DFT results

At the r²SCAN level, orthorhombic Bi$_2$SeO$_6$ (Ccce) shows an average electron effective mass of 0.49 mₑ.
According to r²SCAN, tetragonal KInTe$_2$ (I4/mcm) has an average volume per atom of 35 Å³ per atom. When it is measured, the volume is 33.53 Å³/atom (diffraction).
At the r²SCAN level, the Cd$_{\mathrm{Zn}}$ defect (site 4 of 4) in monoclinic Hg$_3$Zn$_4$Te$_7$ (Cm) (1 of 12 replaced) shows an a of 7.745 Å, a cell length b of 4.471 Å, a lattice parameter c of 25.78 Å, a ⟨d⟩ from the doped site to its 4 NNs of 2.836 Å and a relative variation of the volume per atom of 1.001 %.
According to r2SCAN+SOC, the F$_{\mathrm{N}}$ defect in orthorhombic Hf$_3$AlN (Cmcm) (1 of 6 replaced) has a N(E) within ~0.4 eV of E$_F$ of 0.477 states/eV per atom.
According to PBEsol+SOC, the (10-10) surface of La2CrAl3 (P63/mmc) (4.9 Å film) (remark: doubtful: it includes the strain energy of another functional's geometry) has a specific surface energy of 1.1 J m-2.
At the r²SCAN level, a neutral Sc vacancy (site 1 of 2) in La3ScO6 (R-3) (40-atom cell) shows a total spin magnetic moment of the cell of 3 Bohr magnetons and a highest spin moment of any atom of 0.248 Bohr magnetons.
According to PBEsol, the Ga$_{\mathrm{Si}}$ defect (site 2 of 2) in rhombohedral Ti$_2$Si$_2$MoC$_5$ (R3m) (1 of 8 replaced) has a N(E) within ~0.4 eV of E$_F$ of 0.327 states/eV per atom.
According to r²SCAN, orthorhombic IrRh$_2$Co$_2$Ni$_3$ (Fmmm) has a magnetization M of 1.1 μ_B/atom.